Simulation summary

Crystal  Symmetry  System  Functional  V/N [Å³/atom]  expt.
rhombohedral BiFeO₃  #160  -  MACE-MPA-0 (machine-learned potential)  13.7  BiFeO3 (R3c): volume 12.40 Å³/atom (10 K, diffraction)
BiSb3Se2Te4  Cm  +2.25% uniaxial strain along [010]  rev-vdW-DF2  32.6  -
tetragonal WCrO₆  #85  -  DFT-PBE  14.2  -
tetragonal Zn₄As₂S  #123  -  PBE+D3  19.3  -